When Mo₄S₄Se₃Te (P3m1, No. 156) (+1.5% (0001) biaxial strain) is calculated with PBE+D3(BJ), the volume is 19.4 Å³/atom.
We ran SevenNet-0 (machine-learned potential) on Hf2Ru2AsP (P-6) (+1% biaxial strain in the (0001) plane) and found that its volume is 15.9 Å³/atom.
We ran DFT (r2SCAN) on rock-salt ZnO (Fm-3m) (remark: doubtful: it includes the strain energy of another functional's geometry) and found that its energy relative to the P42/mnm structure is 81.75 meV/atom.
We ran DFT (r2SCAN) on SnGe (I4̄m2, No. 119) and found that its density of states within about 0.2 eV of the Fermi level is 0.405 states/eV per atom.
When a two-dimensional crystal of WMoS₂Se₂ (under an in-plane biaxial strain of +1.5%) is calculated with HSE06@PBE, the ionization potential is 5.68 eV.
We ran DFT-LDA on ZrMoTe₄ (P6̄m2, No. 187) (+4.5% (0001) biaxial strain) (remark: doubtful) and found that its density of states within about 0.2 eV of the Fermi level is 0.345 states/eV per atom.
When Ni₃In₂Sb₂ (C2/m, No. 12) ((001) in-plane biaxial strain of +3%, no out-of-plane cell relaxation) is calculated with DFT (r2SCAN), the density of states within about 0.2 eV of the Fermi level is 0.376 states/eV per atom, the energy relative to the unstrained cell is 20.09 meV/atom and the mean in-plane stress, positive in tension is 5.665 GPa.
We ran HSE06@PBE on Mg₃Cd₄SeTe₆ (Cm, No. 8) and found that its calculated band gap is 2.02 eV.
When Hf₂SiN₃ (C2/m, No. 12) is calculated with DFT (PBEsol), the formation energy is -1.23 eV/atom.
When Mg3Cd (Pm-3m) is calculated with DFT (PBEsol), the lowest optical phonon at the zone centre (negative if imaginary) is 117.9 cm⁻¹.
When a two-dimensional crystal of MnCl₃ is calculated with DFT (PBE), the calculated band gap is 0.43 eV.
As measured, unstrained ZnSiO3 (C2/c) has a volume of 11.05 Å³/atom (diffraction). We ran DFT (PBE) on ZnSiO₃ (Ibam, No. 72) (-0.75% (001) biaxial strain) and found that its volume is 14.3 Å³/atom.
When SnSiGe2 (Cm) (+2% biaxial strain in the (001) plane) is calculated with DFT (r2SCAN), the calculated band gap is 0.28 eV.
When Ni₂HfSnO₆ (R3, No. 146) is calculated with PET-OMat-S (machine-learned potential), the shear modulus (Hill average) is 73.09 GPa, the Young's modulus (Hill average) is 190.3 GPa, the elastic constant C11 is 284.0 GPa, the elastic constant C12 is 140.4 GPa, the elastic constant C13 is 99.33 GPa and the elastic constant C33 is 218.6 GPa.
In experiments on BaMgC2O6 (R32), the volume is 12.21 Å³/atom (diffraction). We ran MACE-MPA-0 (machine-learned potential) on BaMgC2O6 (R-3c) and found that its volume is 12.8 Å³/atom.
We ran DFT (PBEsol) on a sheet of SnGeSe4 (+1.2% biaxial strain in its plane) (remark: without LO-TO splitting) and found that its highest zone-center phonon is 278 cm-1.
We ran PBE+D3(BJ) on InGa₃Al₂P₆ (P4̄m2, No. 115) and found that its electron effective mass is 0.34 m_e.
We ran DFT (PBEsol) on Si₂GeO₆ (C222, No. 21) and found that its longest distance from O to its first shell of neighbours is 1.749 Å.
We ran optB88-vdW on a two-dimensional crystal of WMoTe₄ and found that its hole mass (harmonic mean over directions) is 0.551 m_e.
We ran DFT (PBEsol) on Ge₃SiO₈ (C2/m, No. 12) ([100] axis strained uniaxially by -1.6%) and found that its longest distance from Si to its first shell of neighbours is 1.825 Å and its mean transverse strain is 0.508 %.
When K₅AgTe₃ (P6̄2m, No. 189) is calculated with r2SCANh, the calculated band gap is 2.09 eV.
When Co2PtNiSi4 (Pm) (at 1.5 GPa) is calculated with DFT (PBE), the density of states within about 0.2 eV of the Fermi level is 0.312 states/eV per atom.
In experiments on PbI2 (P-3m1), the band gap is 2.3 eV. When 6R-PbI₂ is calculated with DFT (PBE), the calculated band gap is 2.21 eV.
We ran DFT (PBEsol) on LiBrF (I4/mmm, No. 139) and found that its density is 3.441 g/cm³, its mean distance to the nearest neighbour is 1.995 Å, its lattice constant a is 3.351 Å, its lattice constant c is 18.20 Å and its mean distance from the Li site to its 5 nearest neighbours is 2.263 Å.
When InAl2Sb3 (P3m1) (+0.5% uniaxial strain along [0001]) is calculated with DFT (PBEsol), the volume is 31.1 Å³/atom.
When HfZr₃O₈ (I4̄2m, No. 121) is calculated with DFT (PBEsol), the calculated band gap is 4.10 eV.
When Ag₅AsBr₂ (R3̄m, No. 166) is calculated with DFT (PBE) (remark: doubtful: it includes the strain energy of another functional's geometry), the formation energy is -0.02 eV/atom.
We ran DFT-LDA on fluorite-type CoSi2 (Fm-3m) (at 10 GPa) and found that its calculated band gap is 0.00 eV.
When Al4P2AsSb (Pmm2) is calculated with DFT (PBEsol), the calculated band gap is 0.48 eV.
Experimentally, unstrained In6Se7 (P21) has a volume of 25.55 Å³/atom (diffraction). We ran DFT (PBEsol) on In₆Se₇ (P2₁/m, No. 11) ([010] axis strained uniaxially by +1.6%) and found that its volume is 25.5 Å³/atom.
We ran PBE+D3(BJ) on demicheleite-(Cl) (BiSCl) (Pnma, No. 62) (-1.5% (001) biaxial strain) and found that its static dielectric constant is 31.4.
When In₃AlO₆ (R3, No. 146) (+0.8% (0001) biaxial strain) is calculated with DFT-LDA, the lattice constant a is 5.336 Å, the lattice constant c is 13.82 Å, the density is 6.832 g/cm³, the mean distance to the nearest neighbour is 1.987 Å, the shortest distance from In to its first shell of neighbours is 2.099 Å and the longest distance from In to its first shell of neighbours is 2.259 Å.